DFT results

Crystal & Space group & Case & Functional & Remark & Result & experiment \\
\hline
InTi$_{2}$TaB & P4/mmm & - & HISS & - & lowest optical phonon frequency at Γ (imaginary shown as negative) 120.1 1/cm & - \\
InTlRb$_{2}$Br$_{4}$ & P2/m & - & r2SCAN meta-GGA & - & average volume per atom 39 Å^3/atom & - \\
tetragonal YSi$_{2}$ & - & under biaxial strain of -1.5% in the (110) plane & DFT (PBEsol) & - & average volume per atom 18 Å^3/atom & unstrained YSi2 (P6/mmm): volume = 17.53 Å³/atom (diffraction) \\
InAu$_{2}$Ba$_{2}$ & Immm & - & r2SCAN+SOC & - & average volume per atom 31 Å^3/atom & - \\
BiK$_{2}$Cs & Immm & - & r2SCAN meta-GGA & doubtful: the cells may differ in a second way, such as a distortion that only some of them made, so their differences needn't come from the stated change & maximum phonon frequency at Γ (simulation cell) 122.0 1/cm & - \\
Al$_{2}$Co$_{2}$Si & P$\bar{3}$m1 & +1% [0001] uniaxial strain & HSE06 hybrid DFT & - & electronic DOS in a window of about ±0.2 eV centered on the Fermi energy 0.421 states/eV per atom; E(ε) − E(0) 0.904 meV atom⁻¹; stress along the uniaxial loading direction (positive for tension) 2.405 GPa & - \\
TeSe$_{2}$ & C2 & +0.8% [010] uniaxial strain & r2SCAN+D3(BJ) & - & average volume per atom 29 Å^3/atom & - \\
NbZrPb$_{2}$O$_{6}$ & R3m & - & r2SCAN meta-GGA & without LO-TO splitting & top zone-centre optical mode 752 1/cm & - \\
Ga$_{3}$InNP$_{2}$As & Pmm2 & - & MACE-MPA-0 (machine-learned potential) & - & lowest optical phonon frequency at Γ (imaginary shown as negative) 69.02 1/cm & - \\
Cu$_{2}$NiFe & P4mm & - & TM & - & electronic DOS in a window of about ±0.2 eV centered on the Fermi energy 0.636 states/eV per atom; Fermi-surface average of v$_{F}$ 4.221 10⁵ m/s; spin polarization near E$_{F}$ -49.85 %; largest single-site spin moment (m$_{max}$) 2.694 μB & - \\
ScAl2BN4 & Pm & - & r2SCAN meta-GGA & - & formation energy per atom -1.3 eV atom⁻¹ & - \\
PbMg$_{3}$Se$_{4}$ & I$\bar{4}$2m & - & rMS-RPBEl & doubtful & electron effective mass m* 0.54 m₀ & - \\
PbHg$_{3}$S$_{4}$ & P$\bar{4}$3m & - & DFT (PBEsol) & - & average volume per atom 28 Å^3/atom & - \\
chalcopyrite ZnGeAs$_{2}$ & - & under an applied pressure of 2 GPa & MACE-MPA-0 (machine-learned potential) & without LO-TO splitting & top zone-centre optical mode 262 1/cm & ZnGeAs2 (I-42d) at ambient pressure: highest zone-centre phonon = 276 cm⁻¹ (room-temperature micro-Raman) \\
TiTa$_{2}$N$_{3}$ & Cm & - & r2SCAN+SOC & - & formation energy per atom -1.4 eV atom⁻¹ & - \\
SnO$_{2}$ & C2/m & - & r2SCAN meta-GGA & - & lowest optical phonon frequency at Γ (imaginary shown as negative) 128.9 1/cm & - \\
ordered In$_{0.2}$Al$_{0.8}$Sb & Cm & - & DFT (PBEsol) & - & m$_{h}$* (harmonic average over directions) 0.163 m₀; G$_{H}$ 27.18 GPa; VRH-averaged elastic modulus E 69.32 GPa; Poisson's ratio from the Hill-averaged bulk and shear moduli 0.275; H$_{V}$ (empirical estimate) 4.104 GPa & - \\
Mg3Zn4S7 & R3m & - & HSE06 hybrid DFT & - & electron effective mass m* 0.23 m₀ & - \\
HfAlSe & P4/nmm & - & r2SCAN meta-GGA & - & formation energy per atom -0.9 eV atom⁻¹ & - \\
Ba2SrLaO4 & C2/m & - & DFT (PBEsol) & - & formation energy per atom -2.8 eV atom⁻¹ & - \\
Ir$_{3}$CoSb$_{4}$Te$_{4}$ & R3 & (0001) plane strained biaxially by +2.4%, remaining dimensions unchanged & DFT (PBEsol) & - & lowest optical phonon frequency at Γ (imaginary shown as negative) 86.47 1/cm & - \\
AlPd$_{2}$Nb & P4/mmm & under an applied pressure of 4 GPa & r2SCAN+SOC & - & electronic DOS in a window of about ±0.2 eV centered on the Fermi energy 0.558 states/eV per atom; Fermi-surface average of v$_{F}$ 4.935 10⁵ m/s & - \\
TaSc$_{3}$O & Pm$\bar{3}$m & - & WC & - & calculated band gap E$_{g}$ 0.0 eV & - \\
GaAuSe$_{2}$ & P4$_{2}$/m & - & DFT-LDA & - & incompressibility 17 GPa & - \\